Computed values

MgGe2TiTe5 (P3m1, no. 156)
functional: LAK
net magnetization: 0.0 μB/atom

Fe2SiO4 (I-42m, no. 121)
functional: DFT-LDA
remark: not the ground state
net magnetization: 1.1 μB/atom

Co2In2O5 (P6_3/mmc, no. 194)
functional: r2SCAN meta-GGA
net magnetization: 0.0 μB/atom

V3Se4 (C2/m, no. 12)
functional: r2SCAN meta-GGA
net magnetization: 0.3 μB/atom

ErNiBi (F-43m, no. 216), using the ScNiBi cell parameters
functional: DFT-LDA
net magnetization: 1.0 μB/atom

Pd2MnNiO4 (C2/m, no. 12)
functional: HSE06 hybrid DFT
net magnetization: 0.6 μB/atom

WReS3Se (P3m1, no. 156)
functional: DFT-LDA
net magnetization: 0.1 μB/atom

Fe3CoAu2 (P3m1, no. 156)
functional: DFT (PBE)
net magnetization: 1.6 μB/atom

TiCrCN (P4/mmm, no. 123)
functional: LAK
remark: not the ground state
net magnetization: 0.7 μB/atom

Co3O4 (Fd-3m)
functional: SCAN
net magnetization: 0.8 μB/atom

FePd (R-3m, no. 166)
functional: DFT (PBE)
net magnetization: 1.6 μB/atom
expt.: FePd (alloy, Fm-3m): saturation moment per atom = 1.685 μB (magnetic induction)

Li5NiOF5 (P4/mmm, no. 123)
functional: PBE+U
net magnetization: 0.0 μB/atom

CsTiBr3 (P6_3/mmc, no. 194), uniaxial strain ∥ [1-100]: +1%
functional: DFT (PBE)
net magnetization: 0.3 μB/atom

V4AlSe8 (F-43m, no. 216), using the V4AlS8 cell parameters
functional: WC
net magnetization: 0.0 μB/atom

Mn2RuCo (Pmmm)
functional: DFT (PBE)
net magnetization: 1.3 μB/atom

VCl3 (R-3, no. 148)
functional: rev-vdW-DF2
net magnetization: 0.5 μB/atom

Sr2RuO2S2 (I4/mmm, no. 139), +1.5% equibiaxial strain in (110)
functional: DFT (PBEsol)
net magnetization: 0.3 μB/atom

Sr4MoFe3O12 (P4/mmm, no. 123)
functional: DFT (PBEsol)
net magnetization: 0.5 μB/atom

VSnSe4 (P2/m, no. 10), uniaxial strain ∥ [001]: +1.2%
functional: DFT-LDA
net magnetization: 0.1 μB/atom

CuMnO2 (P-1, no. 2), at 1.5 GPa
functional: DFT (PBE)
net magnetization: 0.0 μB/atom

SrFe2HfO6 (Imm2)
functional: DFT (PBEsol)
remark: not the ground state
net magnetization: 0.6 μB/atom

ZnNi2O4 (Fd-3m, no. 227)
functional: r2SCAN meta-GGA
net magnetization: 0.3 μB/atom

NiPSe3 (R3, no. 146), +1.5% equibiaxial strain in (0001)
functional: r²SCAN+rVV10
net magnetization: 0.0 μB/atom

CrCoI4 (Cmmm, no. 65), at 2 GPa
functional: DFT-LDA
net magnetization: 0.2 μB/atom

RuPbGeTaO6 (F-43m, no. 216)
functional: LAK
net magnetization: 0.1 μB/atom

VMoCl6 (P-31m, no. 162)
functional: vdW-DF-cx
net magnetization: 0.4 μB/atom

RbCuAlN2 (P-4m2, no. 115), +1% equibiaxial strain in (001)
functional: DFT-LDA
net magnetization: 0.2 μB/atom

KNaCr2Se4 (C2/m), spins alternating (100) planes
functional: DFT (PBEsol)
net magnetization: 0.0 μB/atom

ScVZn2 (P4/mmm, no. 123), +1.2% [100]/[001] shear strain
functional: DFT-LDA
net magnetization: 0.3 μB/atom

eta carbide (Fe2C), FM
functional: DFT (PBE)
net magnetization: 1.0 μB/atom
expt.: Fe2C (ε): saturation moment per atom = 1.15 μB

IrCo3GeSi3 (Pm, no. 6)
functional: DFT (PBEsol)
net magnetization: 0.1 μB/atom

CoMo3 (R-3m, no. 166)
functional: r2SCAN meta-GGA
remark: not the ground state
net magnetization: 0.0 μB/atom